Computed values

* Hf3SnO8 (I-42m, No. 121): HSE06 density 9.678 g/cm³, mean distance to the nearest neighbour 2.027 Å, lattice constant a 5.064 Å, lattice constant c 10.47 Å, mean distance from the Sn site to its 4 nearest neighbours 1.968 Å
* Y3Co2Pd (P4/mmm, No. 123): r2SCAN net moment 0.20 μB/atom
* Hf2WAl3 (R-3m, No. 166), uniaxially strained by +3% along [0001], zero transverse strain: PET-OMAD-S (machine-learned potential) (remark: without LO-TO splitting) top optical phonon 477 cm-1
* Sc3Al2N5 (R-3m, No. 166), (0001)-plane biaxial strain: +3%, cell clamped out of plane: PBEsol computed smallest direct gap 1.653 eV
* Hf2Pd3PtAu2 (C222): r2SCAN volume 16.5 Å³/atom
* AlInWO6 (P312, No. 149), (10-10) in-plane biaxial strain of +2%: r2SCAN lattice constant c 4.451 Å, density 7.229 g/cm³, mean distance to the nearest neighbour 1.954 Å, shortest distance from O to its first shell of neighbours 1.916 Å, longest distance from O to its first shell of neighbours 2.175 Å, strain normal to the (10-10) plane -1.501 %
* Sr3Sc2O6 (I4/mmm, No. 139): PBEsol mean electron mass 1.31 m_e
* AuIn2Sn (I-4m2, No. 119): PBEsol volume 22.9 Å³/atom
* Cs2BiOF5 (I4mm), on the lattice of Cs2SbOF5: AM05 computed smallest direct gap 1.886 eV
* As2Te3 (arsenic telluride) (Pnma, No. 62): rVV10 volume 31.7 Å³/atom; vs expt.: As2Te3 (C2/m): volume 28.45 Å³/atom (diffraction)
* Xe (xenon) (P63/mmc, No. 194), pressure: 3 GPa: optB86b-vdW lowest optical phonon at the zone centre (negative if imaginary) 40.07 cm⁻¹
* HfTaCN (Pmma, No. 51): SCAN volume 11.3 Å³/atom
* Pd4Zn2CdSn (P4/mmm, No. 123): r2SCAN density 10.39 g/cm³, mean distance to the nearest neighbour 2.723 Å, lattice constant a 4.421 Å, lattice constant c 6.439 Å, mean distance from the Cd site to its 8 nearest neighbours 2.759 Å
* Sn2PtSe6 (P-31m, No. 162): rev-vdW-DF2 lowest optical phonon at the zone centre (negative if imaginary) 49.60 cm⁻¹
* Pb2MgS2Se (I4/mmm): PBEsol elastic constant C13 21.61 GPa, elastic constant C33 121.5 GPa, elastic constant C44 7.00 GPa, Poisson's ratio (Hill average) 0.330
* Mg4IrCu (I422), at 10 GPa: r2SCAN (remark: without LO-TO splitting) top optical phonon 353 cm-1